Calculated properties

[MACE-MPA-0 (machine-learned potential)] Zr2TaSbN4 in No. 187: average volume per atom = 13.4 Å³/atom
[revPBE+D3(BJ)] 3C-SiC, +2% axial strain along [110] at fixed cross-section (remark: doubtful: the result may have an error that comes from the set-up or the analysis): me* = 0.30 m_e; vs measured: unstrained SiC (zincblende, F-43m): electron mass = 0.31 m_e
[GW (G₀W₀@PBE)] KCaF3 in Pm-3m: calculated smallest valence-to-conduction band gap at the same k-point = 10.07 eV; vs measured: KCaF3 (Pnma): band gap = 10.86 eV
[PBEsol] NaZnAs in No. 129, (001) plane strained biaxially by -0.75%: E(ε) − E(0) = 0.922 meV/atom, average in-plane normal stress (+ tensile, − compressive) = -0.800 GPa
[PBEsol on HSE06 bands + spin-orbit coupling] GaAlP2 in No. 156, -1% uniaxial deformation along [0001]: μn (directional avg., T = 300 K) = 319.7 cm²/(V s), μn (∥ stress, 300 K) = 295.1 cm²/(V s), mean transverse electron mobility (⊥ to the loading axis, 300 K) = 331.9 cm²/(V s), μp at 300 K (isotropic average) = 152.7 cm²/(V s), μh along the stress axis at 300 K = 116.9 cm²/(V s), μp (⊥ stress, avg., 300 K) = 170.6 cm²/(V s)
[SCAN] zincblende BAs: calculated smallest valence-to-conduction band gap at the same k-point = 3.592 eV; vs measured: smallest direct gap = 4.12 eV (zinc blende, 300 K, spectroscopic ellipsometry)
[PBEsol] Rh2P in Fm-3m: average volume per atom = 13.7 Å³/atom; vs measured: volume = 13.90 Å³/atom (diffraction)
[PBE] TiSiC2 in No. 160, (0001) plane strained biaxially by +1.5%: E(ε) − E(0) = 6.188 meV/atom, average in-plane normal stress (+ tensile, − compressive) = 5.504 GPa